DFT results

revTPSS gives B2 ZnAu (Pm$\bar{3}$m) a formation energy of -0.23 eV/atom. Measurements on ZnAu (Pm-3m) find a formation enthalpy of -46.1 kJ/mol (298 K).
DFT-PBE predicts that B2 TiRu (Pm-3m) has an average DOS within approximately ±0.4 eV of the Fermi level of 0.298 states/eV per atom.
DFT-PBEsol gives Sr$_{3}$BaCl$_{8}$ (Pm$\bar{3}$m) an ε(0) of 7.9.
RPBE gives rhombohedral potassium metaniobate (-2.25% biaxial strain in the (0001) plane) (remark: doubtful) a directional harmonic mean hole mass ⟨1/m$_{h}$*⟩⁻¹ of 1.839 m0.
DFT (LDA) predicts that wurtzite BP (P63mc) has an average volume per atom of 11.3 Å³ per atom. As measured, BP (F-43m) has a volume of 11.68 Å³/atom (diffraction).
DFT-PBEsol gives half-Heusler LiZnAs (F-43m) a Voigt–Reuss–Hill shear modulus of 43.90 GPa, a modulus of elasticity (Hill average) of 106.0 GPa, a stiffness matrix element C11 of 109.8 GPa, a stiffness matrix element C12 of 35.65 GPa, a stiffness matrix element C44 of 49.16 GPa and a max. Γ phonon freq. (computed cell) of 372.6 cm-1.
DFT (LDA) gives ScYB$_{4}$ (Pmmm) an average volume per atom of 10.6 Å³ per atom.
DFT-PBEsol predicts that LiNaSe (F$\bar{4}$3m) has a Voigt–Reuss–Hill shear modulus of 12.80 GPa, a modulus of elasticity (Hill average) of 33.52 GPa, a max. Γ phonon freq. (computed cell) of 334.0 cm-1, an alloy formation enthalpy from the Fm$\bar{3}$m parent compounds Li$_{2}$Se and Na$_{2}$Se of 62.13 meV per atom, a ν (Hill average) of 0.309 and a longitudinal wave velocity of the polycrystalline aggregate of 4.123 km s⁻¹.
rev-vdW-DF2 predicts that AlGaN$_{2}$ (R3m) (+0.8% biaxial strain in the (0001) plane) has a directional harmonic mean hole mass ⟨1/m$_{h}$*⟩⁻¹ of 0.551 m0, an E$_{strain}$ of 1.922 meV per atom and a mean in-plane normal stress in the tension-positive convention of 3.548 GPa.
DFT-PBEsol gives Sc$_{2}$PC$_{2}$ (I4/mmm) an average DOS within approximately ±0.2 eV of the Fermi level of 0.292 states/eV per atom, a Voigt–Reuss–Hill shear modulus of 111.8 GPa, a modulus of elasticity (Hill average) of 270.0 GPa, a stiffness matrix element C11 of 268.4 GPa, a stiffness matrix element C12 of 115.6 GPa and a stiffness matrix element C13 of 47.61 GPa.
DFT-r2SCAN predicts that bcc elemental potassium (-1% uniaxial strain along [110]) has a resistivity ρ at 300 K of 3.6 uOhm cm. In experiments on unstrained K (Im-3m), the resistivity is 6.15 μΩ cm (273 K).
DFT-r2SCAN gives ZrCo$_{2}$Si$_{2}$ (I4/mmm) an average volume per atom of 13.3 Å³ per atom.
rev-vdW-DF2 predicts that carbon (R$\bar{3}$m) (-2.4% biaxial strain in the (0001) plane) has a strain perpendicular to the (0001) plane of -0.658 %.
DFT-PBE predicts that SrZn2Sb2 (P-3m1) (+1.5% biaxial strain in the (0001) plane) has an average volume per atom of 28.5 Å³ per atom. When unstrained SrZn2Sb2 (P-3m1) is measured, the volume is 27.06 Å³/atom (diffraction).
DFT-PBEsol predicts that cadmium(II) telluride has an average volume per atom of 34.4 Å³ per atom. In experiments on it, the volume is 34.01 Å³/atom (diffraction).
DFT-r2SCAN predicts that InTi$_{2}$C (P6$_{3}$/mmc) has an average volume per atom of 15.0 Å³ per atom.